Simulation summary

Formula  Symmetry  Case  Functional  V/N [Å^3/atom]  experiment
CsCl-type RhAl  -  -1.5% uniaxial strain along [111]  PET-OMAD-S (machine-learned potential)  13.0  -
hexagonal BN  P-6m2, #187  at 3 GPa  GFN1-xTB (tight binding)  8.2  BN (F-43m) at ambient pressure: volume 5.91 Å³/atom (diffraction)